Calculated properties

Compound	Space group	System	Method	Remark	Work function φ [eV]	expt.
hexagonal Na3Bi(10-10) surface	P63/mmc	slab thickness = 14.0 Å	LDA	-	3.3	-
FeOCl	Pmmn	2D slab, number of layers: 1	rVV10	not the ground state	6.6	-
FeNi2Zn	Pmmm	(110) surface, 6.1 Å film	PBEsol	-	4.9	-
PbSi3C3Sn	R3m	2D slab, thickness of 2 layers	rev-vdW-DF2	doubtful	4.8	-
ZrCuSiAs(100) surface	P4/nmm	slab thickness = 7.3 Å	LDA	-	4.8	-
alpha-Co(10-10) surface	P63/mmc	slab thickness = 8.5 Å	PBEsol	-	4.9	Co (P63/mmc): work function 5 eV (UPS)
ZrCoH3	Cmcm	(100) surface, 3.5 Å film	PBE	-	3.4	-
Ag	Fm-3m	(111) surface, 16.4 Å film	r2SCAN+SOC	-	4.4	work function 4.62 eV (fcc, (111) face, 295 K, UPS secondary electron cut-off)